DFT results

At the PET-OMat-S (machine-learned potential) level, LiNbO3-type nickel titanate (remark: not the ground state) shows a mean atomic volume of 10.4 Å3/atom. In the lab, NiTiO3 (R-3) shows a volume of 10.08 Å³/atom (diffraction).

According to CHGNet 0.3.0 (machine-learned potential), tetragonal cesium bifluoride(100) surface (9.2 Å film) has a surface energy γ of 0.14 J m-2.

According to LDA+U, arsenic on the selenium site (site 3 of 3) in titanium tin selenide TiSn$_{2}$Se$_{6}$ in P$\bar{3}$m1 (1 in 24) (remark: doubtful: the moment doesn't fit the electron count, so bands are partly filled on this k-mesh) has a total spin magnetic moment of the cell of 0.782 μB and a largest local magnetic moment (spin contribution) of 0.142 μB.

At the r2SCAN meta-GGA level, AlB2-type scandium diboride(10$\bar{1}$1) surface (10.7 Å film) (remark: doubtful: it includes the strain energy of another functional's geometry) shows a surface energy γ of 2.47 J m-2.

According to DFT (PBEsol), PdTeSe(11$\bar{2}$0) surface in P3m1 (9.9 Å film) has a WF of 4.71 eV.

According to r2SCAN meta-GGA, the (100) surface plane of hafnium cobalt nickel silicide HfCoNiSi$_{2}$ in I$\bar{4}$m2 (7.5 Å film) has a surface energy γ of 2.59 J m-2.

At the MACE-MPA-0 (machine-learned potential) level, intermetallic Mo$_{4}$Re in C2/m shows a mean atomic volume of 15.5 Å3/atom.

At the DFT (PBEsol) level, beta-silicon nitride(0001) surface (7.3 Å film) (remark: doubtful: it includes the strain energy of another functional's geometry) shows a surface energy γ of 2.87 J m-2. In experiments on Si3N4 (phase not stated), the mean surface energy is 1.8 J/m² (clean powder).